Calculated properties

r²SCAN+SOC run on Hf3Ru4Ge in Pmmm finished: density of states within about 0.4 eV of the Fermi level = 0.228 states/eV per atom
HISS run on EuIrSn2 in Cmcm, (001) surface, 15.0 Å film finished: net magnetic moment = 1.8 μB/atom
r²SCAN run on HfFe2Ge (110) surface in Fm-3m, thickness t = 12.5 Å (remark: doubtful: the run may have ended in a false, metastable or unconverged electronic or spin state) finished: work function = 4.0 eV
M05-2X run on wurtzite InN, Y_In, 1/24 substitution finished: calculated widest gap near the Fermi level = 3.974 eV, calculated gap between filled and empty levels = 3.974 eV; vs lab value: undoped InN (wurtzite, P63mc): band gap 0.69 eV (298 K)
r²SCAN run on ScRh3B2 in P6/mmm, V_B[0], vs. pure elements, 36 atoms/cell finished: formation energy = 0.5 eV
HSE run on alpha-V2O5 (remark: doubtful: it relaxed to a cell whose proportions differ from the given one's by over 8%) finished: calculated widest gap near the Fermi level = 3.731 eV, calculated gap between filled and empty levels = 3.731 eV; vs lab value: optical gap 2.08 eV (orthorhombic Pmmn, powder, 300 K, UV-vis diffuse reflectance)
GGA-PBEsol run on Ag2CdSiS4 in Pmn21, Ni_Cd, 1/4 substitution finished: net spin moment of the cell = 2 μB, largest spin moment on one atom = 1.095 μB
PBEsol+DMFT run on Pt3Al in Pm-3m, Cr_Al, 1/8 substitution finished: largest lasting moment of a d shell in the paramagnet = 3.675 μB, largest instantaneous moment of a d shell = 3.877 μB
GGA-PBEsol run on Ba3SrV2O8 in Amm2 finished: net magnetic moment = 0.1 μB/atom
GGA-PBEsol run on Sr2FeTaO6 (010) surface in P21/c, thickness t = 5.6 Å (remark: not the ground state) finished: largest spin moment on one atom = 3.571 μB
r²SCAN run on TaWMoSi6 in I4mm, (110) surface, 4.5 Å film finished: density of states within about 0.2 eV of the Fermi level = 0.620 states/eV per atom
HSE06+D3(BJ) run on ScTeI in P3m1, sheet, 4 layers (remark: doubtful) finished: electron affinity = 3.3 eV
r²SCAN run on V2ZnN in R-3m, (11-20) surface, 7.1 Å film finished: surface energy = 2.4 J/m2
HSE run on SnZrBr6 in R-3 finished: calculated widest gap near the Fermi level = 2.569 eV, calculated gap between filled and empty levels = 2.569 eV
GGA-PBEsol run on GdWO4Cl in C2/m, Te substituting for Cl, 1 in 4 finished: lattice constant a = 10.56 Å, lattice constant b = 7.266 Å, lattice constant c = 6.808 Å, mean distance from the doped site to its 2 nearest neighbours = 3.158 Å, change in volume per atom = 0.883 %
HSE run on spinel ZnGa2O4 in Fd-3m, Rh_Zn, x_Rh = 25% finished: lattice constant a = 8.393 Å, mean distance from the doped site to its 4 nearest neighbours = 2.082 Å, change in volume per atom = 2.062 %
MS-PBEl run on Ti3AuC in Cmcm, Si_C, 1/6 substitution finished: density of states within about 0.4 eV of the Fermi level = 0.738 states/eV per atom
HSE run on CsRbY2Se4 (11-20) surface in P-6m2, thickness t = 4.2 Å finished: mean distance to the nearest neighbour = 2.930 Å, distance between the film's outermost nuclei = 3.013 Å, shortest distance between two atoms = 2.725 Å
r²SCAN+D3(BJ) run on ε-InSe in P-6m2, Ag substituting for In (site 1 of 2), 1 in 16 (remark: doubtful) finished: substitution energy = 2.1 eV
vdW-DF-C09 run on Ni5Ag3 in Cmmm finished: net magnetic moment = 0.3 μB/atom
vdW-DF3-opt2 run on WReS4 in Pmmn, ultrathin sheet, 1-layer finished: formation energy = -0.6 eV/atom
PET-MAD-S 1.6 (machine-learned potential) run on RaAgSF in P4/nmm finished: bulk modulus = 49 GPa
GGA-PBEsol run on HfZr2C3, (10-10) film, about 11 Å thick ({211} on the underlying cubic axes), with B for the outermost C finished: work function = 3.9 eV
GGA-PBEsol run on PdSi2P3 in Imm2, Si_i[0], calculated in a cell of 30 atoms (remark: doubtful: the average over energy may be far from the value at the Fermi level itself, and can even change the other way) finished: density of states within about 0.4 eV of the Fermi level = 0.170 states/eV per atom
GGA-PBEsol run on Ir2CoPt (110) surface in P4mm, thickness t = 7.6 Å (remark: doubtful) finished: net magnetic moment = 0.4 μB/atom
MS-B86bl run on Mg7BiTe8 in Cm, closely spaced dopants (remark: doubtful: the cell's symmetry or starting geometry may have kept it from a lower structure) finished: interaction energy of the pair (negative for attraction) = -1.361 eV
DD-PBE0 run on rhombohedral BiAlO3, Nb_Bi, 1/8 substitution finished: calculated widest gap near the Fermi level = 2.427 eV, calculated gap between filled and empty levels = 1.635 eV, net spin moment of the cell = 2 μB, largest spin moment on one atom = 1.493 μB
r²SCAN+D3(BJ) run on BeZnI4 in I222, Cd_Zn, 1/8 substitution finished: calculated widest gap near the Fermi level = 3.488 eV, calculated gap between filled and empty levels = 3.488 eV
HSEsol run on Sc3In2Se6 in C2/m, (010) surface, 17.3 Å film finished: work function = 5.2 eV
GGA-PBEsol run on SnGe4C in I-4m2 finished: density of states within about 0.2 eV of the Fermi level = 0.250 states/eV per atom
HISS run on ordered Mg0.75Hg0.25S in Pmn21, Bi_Mg (site 2 of 2), 1/12 substitution (remark: doubtful) finished: calculated widest gap near the Fermi level = 1.355 eV
r²SCAN run on Zr2FeIn in P4/mmm, (110) surface, 4.4 Å film (remark: doubtful) finished: density of states within about 0.2 eV of the Fermi level = 0.748 states/eV per atom, largest spin moment on one atom = 2.338 μB